| Formula | Space group | Case | measured | Theory | Remark | Atomic volume [Å³/atom] |
|---|---|---|---|---|---|---|
| cubic WMnNiAl | F-43m | - | - | r2SCAN | - | 12.6 |
| ZrRuPdSi2 | I-4m2 | - | - | HSE06 | - | 15.3 |
| LaRuGeSi2 | Fmm2 | - | - | HISS | - | 18.3 |
| orthorhombic Ba4SbI4Cl | Immm | - | - | HSE06 | - | 46.5 |
| monoclinic Mg2HfO4 | C2/m | - | - | Hartree-Fock+SOC | - | 12.9 |
| AuAlS2 | P3m1 | - | - | r2SCAN | - | 18.2 |
| GaAl2PAs2 | I-4m2 | +1.2% biaxial strain in the (001) plane | - | GFN1-xTB (tight binding) | - | 22.4 |
| rhombohedral Y2Si | R-3m | - | - | rev-vdW-DF2 | - | 29.3 |
| CoAs2 | P21/c | - | volume = 15.42 Å³/atom (diffraction) | r2SCAN | - | 15.3 |
| orthorhombic Zr2HgN | Cmcm | - | - | r2SCAN+D3(BJ)+SOC | - | 16.5 |
| TiW2NbC4 | Pmm2 | - | - | LDA | - | 10.2 |
| tetragonal Sc3Pd2Ni | P4/mmm | - | - | HSE06 | - | 17.2 |
| trigonal TiMoGeC3 | P3m1 | +0.8% biaxial strain in the (0001) plane | - | r2SCAN | - | 12.8 |
| Cr2InB2 | Cmmm | +3% uniaxial strain along [010] | - | HSE06 | - | 10.7 |
| monoclinic GaGe3C3N | Pm | - | - | r2SCAN | - | 11.8 |
| orthorhombic Nb2WSi6 | C222 | - | - | HSE06 | - | 14.0 |
| hexagonal SrAuAs | P63/mmc | - | - | r2SCAN | - | 24.8 |
| InGaAlBP4 | I-4 | - | - | r2SCAN | - | 19.0 |
| tetragonal K2SrLa3Ca6 | I4mm | - | - | SOGGA | - | 44.2 |
| tetragonal AuIn3As2Te2 | P-4m2 | at 4 GPa | - | PBEsol | - | 28.4 |
| beta-HgS | F-43m | - | volume = 25.05 Å³/atom (diffraction) | PBEsol | - | 25.5 |
| Mg6SeTe5 | R3 | - | - | r2SCAN | - | 32.4 |
| Bi3GaSe6 | R3m | - | - | LDA | - | 25.3 |
| PbCd3S2Te2 | P3m1 | - | - | LDA | - | 30.4 |
| AgBrCl | P21/m | - | - | r2SCAN+D3(BJ) | - | 25.7 |
| rhombohedral RbH | R3m | - | RbH (Fm-3m): volume = 27.50 Å³/atom (diffraction) | PET-OMat-S (machine-learned potential) | - | 27.5 |
| LaHgS2 | Pmma | - | - | r2SCAN+SOC | - | 25.3 |
| RuW2C2N | Amm2 | - | - | SOGGA | - | 10.0 |
| tetragonal ZnPbAs2 | I-42d | at 2 GPa | - | MACE-MPA-0 (machine-learned potential) | - | 26.4 |
| tetragonal Ca2YZn3 | P4/mmm | - | - | optB88-vdW | - | 23.6 |
| orthorhombic SiC | Imm2 | - | SiC (R3m): volume = 10.35 Å³/atom (diffraction) | r2SCAN | - | 10.9 |
| SeOCl2 | P21/m | - | - | LDA | doubtful: it relaxed to a cell whose proportions differ from the given one's by over 8% | 21.0 |